With r²SCAN+U, we obtain for NaFe₅WO₁₁ (#186) a largest local moment of 3.90 μB, a volume magnetization μ_0M of 0.00 T and an E(lowest non-FM order) − E(FM) of -182 meV per magnetic atom. With r2SCAN meta-GGA, we obtain for CaCu3Ge4O12 (Im-3) a bulk modulus K of 235 GPa. Calculations on Ce₂LuCo₆ (#164) (treated as non-magnetic) with DFT (PBE) yield a ΔE_f of -0.23 eV/atom. With r2SCAN meta-GGA, we obtain for Na₃RhF₆ (#12) a calculated band-gap energy of 2.73 eV. Calculations on LiAsSe₂ (#62) with r2SCAN meta-GGA yield an electronic dielectric permittivity ε_el (r2SCAN meta-GGA) of 8.56. Calculations on K₂SnTe₅ (#140) with HSE06 hybrid DFT yield a calculated band-gap energy of 1.04 eV. With HSE06 hybrid DFT, we obtain for K₂LiScF₆ (#166) a calculated direct gap E_g^dir of 9.30 eV, a crystallographic density D_x of 2.80 g/cm^3 and an energy relative to competing phases of 15 meV atom⁻¹. Calculations on ZnNiF4 (Cmmm) with r2SCAN meta-GGA yield a crystallographic density D_x of 4.90 g/cm^3, an energy relative to competing phases of 4 meV atom⁻¹ and a cohesion energy of 4.03 eV/atom. With HSE06 hybrid DFT, we obtain for NaB₃P (#164) a magnetization M of 0.00 μ_B/atom. Calculations on Heusler Ru₂ZrSn with DFT (PBE) yield a calculated band-gap energy of 0.00 eV. Calculations on NbCo₂IrH (#131) with r2SCAN meta-GGA yield a volume per atom of 10.8 Å³ per atom. With r2SCAN meta-GGA, we obtain for Li4Mn3O7 (P1) a magnetization M of 0.79 μ_B/atom. With r²SCAN+rVV10, we obtain for HgBeCrF₄ (#85) a magnetization M of 0.00 μ_B/atom. With r2SCAN meta-GGA, we obtain for LiAlSeBr₂ (#9) a crystallographic density D_x of 3.28 g/cm^3 and a cohesion energy of 3.44 eV/atom. Calculations on Ti2ZnH2 (I4/mmm) with r²SCAN+D3 yield a largest local moment of 0.09 μB, a volume magnetization μ_0M of 0.07 T, a modulus of the electron spin polarization P(E_F) of 1 % and an E(lowest non-FM order) − E(FM) of 1 meV per magnetic atom. Calculations on RbLiZrF₆ (#216) with DFT (PBE) yield a magnetization M of 0.00 μ_B/atom. With r²SCAN+rVV10, we obtain for MoTcCl₇ (#1) a ΔE_f of -1.08 eV/atom. With r2SCAN meta-GGA, we obtain for HfCdAs₂ (#115) a modulus of elasticity in shear of 14 GPa and an elastic modulus (E) of 39 GPa. With r2SCAN meta-GGA, we obtain for Ra₂MgMoO₆ (#186) a crystallographic density D_x of 7.64 g/cm^3, an energy relative to competing phases of 21 meV atom⁻¹ and a cohesion energy of 5.50 eV/atom. With r²SCAN+U, we obtain for LiMn2O4 (Imma) a volume per atom of 10.1 Å³ per atom. In the lab, LiMn2O4 (Fd-3m) shows a volume of 10.01 Å³/atom (diffraction). Calculations on RbCoO₂ (#129) with r²SCAN+U yield a crystallographic density D_x of 4.75 g/cm^3. In experiments on RbCoO2 (orthorhombic, Pbca), the density is 4.46 g/cm³ (powder, directly measured, not X-ray density). With rev-vdW-DF2, we obtain for Ba₂Cu₂ThSe₅ (#12) a crystallographic density D_x of 6.49 g/cm^3 and an energy relative to competing phases of -16 meV atom⁻¹. Calculations on ReMn7N2 (P4/mmm) with r2SCAN meta-GGA yield a magnetization M of 0.83 μ_B/atom. With r²SCAN+U, we obtain for CaMnCl₆ (#146) a calculated band-gap energy of 1.43 eV. Calculations on Nb2Br7F3 (C2) (gap: G0W0) with the Bethe-Salpeter equation (on r²SCAN's bands) yield an E_b^BSE (lowest singlet exciton) of 1.352 eV, an energy separation from S_1 to the first bright excitonic state of 154 meV, an energy of the first non-dark singlet exciton relative to the lowest singlet of 0.000 meV, a total oscillator strength of the first bright excitonic transition of 0.12 per nm³, an oscillator strength of the first bright exciton along its strongest polarization direction of 0.4 per nm³ and an E(S_1) − E(T_1) of 421.4 meV. With r2SCAN meta-GGA, we obtain for Ba₂RhNbO₆ (#225) (species: O2, start: crystal) an energy released on O₂ uptake of 0.83 eV per molecule and a first-step O₂ uptake by mass of 1.4 %. With DFT (PBE), we obtain for KPO₂F₂ (#11) a ΔE_f of -2.50 eV/atom. With DFT (PBEsol), we obtain for ZnPt(CN)₂ (#63) a magnetization M of 0.00 μ_B/atom. Calculations on TlMgCl₃ (#221) with HSE06 hybrid DFT yield a calculated direct gap E_g^dir of 5.37 eV. Calculations on VOCl2 (Imm2) with r²SCAN+rVV10 yield an exfoliation energy (E_exf) of 14.6 meV/Å². With optB86b-vdW, we obtain for AgBiP2Se6 (R3) a ΔE_f of -0.16 eV/atom. Calculations on Tl₂O (#186) with r²SCAN+rVV10 yield a crystallographic density D_x of 10.41 g/cm^3 and a cohesion energy of 3.20 eV/atom. In the lab, Tl2O (R-3m) shows a cohesive energy of 2.69 eV per atom (heats of formation). In the lab, Tl2O (rhombohedral, R-3m) shows a density of 10.36 g/cm³.